Computed values

| crystal | space group | system | theory | remark | result | experiment |
|---|---|---|---|---|---|---|
| EuSi3 | P4/mmm | - | DFT (LDA) | - | average DOS within approximately ±0.4 eV of the Fermi level 0.416 states/eV per atom; highest spin moment of any atom 6.837 μ_B | - |
| BaPbHf2O6 | P4/mmm | - | DFT-PBEsol | - | lattice parameter a 4.132 Å; c-axis length 8.259 Å; density 9.392 g/cm3; mean nearest-neighbour (NN) spacing 2.231 Å; shortest Pb nearest-neighbour distance 2.911 Å; longest Pb bond length in the first coordination shell 2.922 Å | - |
| Ti4C3N | R-3m, rhombohedral | -1.5% biaxial strain in the (0001) plane | DFT-PBE | - | lattice parameter a 3.006 Å; c-axis length 30.09 Å; density 5.111 g/cm3; mean nearest-neighbour (NN) spacing 2.125 Å; shortest N nearest-neighbour distance 2.154 Å; longest N bond length in the first coordination shell 2.154 Å | - |
| Ba2LaCr3O9 | C2, monoclinic | - | PBE+U | - | cell volume per atom 12.4 A^3/atom | - |
| MoVS2Se2 | P3m1 | +2.4% biaxial strain in the (0001) plane | PBE+D3(BJ) | - | out-of-plane strain normal to (0001) -1.027 % | - |
| NiAuSi4 | P4/mmm | at 3 GPa | DFT-PBEsol | - | cell volume per atom 15.0 A^3/atom | - |
| TaNb2V2N5 | R3m, rhombohedral | at 2 GPa | PET-OMAD-S (machine-learned potential) | - | cell volume per atom 9.7 A^3/atom | - |
| CoNi3 | R-3m, rhombohedral | - | DFT (LDA) | doubtful: it includes the strain energy of another functional's geometry | formation energy from the elements 0.01 eV atom⁻¹ | - |
| SrTiNi2Zn | Amm2 | -2% biaxial strain in the (001) plane | DFT (r2SCAN) | - | lattice parameter a 3.171 Å; length of lattice vector b 3.696 Å; c-axis length 15.37 Å; density 5.867 g/cm3; mean nearest-neighbour (NN) spacing 2.487 Å; shortest Sr nearest-neighbour distance 3.002 Å | - |
| Ba8P4OH2 | I4/mmm | - | DFT-PBEsol | - | harmonic mean of the directional hole effective masses 0.346 m0 | - |
| LiTaO3 | R-3c | at 8 GPa | DFT-PBEsol | - | cell volume per atom 10.1 A^3/atom | LiTaO3 (R3c) at ambient pressure: volume 10.57 Å³/atom (293 K, diffraction) |
| ScSb3Se3Te3 | R3m, rhombohedral | - | PBE+D3(BJ) | - | density 6.113 g/cm3; mean nearest-neighbour (NN) spacing 2.872 Å; lattice parameter a 4.086 Å; c-axis length 58.06 Å; average nearest-neighbor distance at the 6-coordinate Sc site 2.764 Å | - |